- NbVC2 (space group I4_1/amd): r2SCAN mean atomic volume 10.3 Å³/atom
- tetragonal WO3 (space group P4/nmm): r2SCAN mean atomic volume 13.9 Å³/atom [experiment: volume = 13.83 Å³/atom (diffraction)]